DFT results

## CuSbSn (P3m1)
DFT (LDA) results
remark: doubtful: it includes the strain energy of another functional's geometry
E_f: 0.06 eV atom⁻¹

## ordered Hf1.5Zr1.5TaN (Fmmm)
PET-OMAD-S (machine-learned potential) results
bulk modulus K: 152 GPa

## Fe2Nb (Fd-3m), lattice fixed to that of LuFe2
WC results
DOS near EF (about ±0.2 eV): 1.455 states/eV per atom
degree of spin polarisation around EF: -13.63 %
maximum local spin moment: 1.711 Bohr magnetons

## Ca2NiGa3Al4 (P-4m2)
r²SCAN+rVV10 results
E_f: -0.39 eV atom⁻¹

## CO2 (P42/mnm), initialized in the P41212 phase
r²SCAN+rVV10 results
bulk modulus K: 11 GPa
measured: CO2 (Pa-3): bulk modulus 8 GPa (from measured speeds of sound)

## CdO (Fm-3m), (001)-plane biaxial strain: +0.8%
optB88-vdW results
DOS near EF (about ±0.2 eV): 0.216 states/eV per atom
mean carrier speed at the Fermi energy: 2.155 10⁵ m/s

## Hf2Ir3Ni3 (Pmmm), (010)-plane biaxial strain: -0.75%
DFT (r2SCAN) results
lattice constant a: 3.824 angstrom
lattice constant b: 3.897 angstrom
c-axis lattice parameter: 7.504 angstrom
mass per unit volume: 16.48 g/cm3
mean nearest-neighbour (NN) spacing: 2.671 angstrom
minimum first-shell coordination distance d_min of Ir: 2.670 angstrom

## AgF3Mn (Pm-3m)
DFT (r2SCAN) results
remark: doubtful
E_f: -2.16 eV atom⁻¹

## Cr4InNiSe8 (F-43m)
BEEF-vdW results
remark: doubtful: it includes the strain energy of another functional's geometry
E_f: -0.48 eV atom⁻¹

## In2TeSe (P3m1)
SevenNet-0+D3(BJ) (machine-learned potential) results
E_f: -0.37 eV atom⁻¹

## BaSr2MgTe4 (Imma)
CAM-B3LYP results
theoretical electronic band gap: 4.63 eV

## MoNbS4 (Amm2)
mBEEF results
remark: doubtful: it includes the strain energy of another functional's geometry
energy relative to the Pmmn ordering: 6.561 meV per atom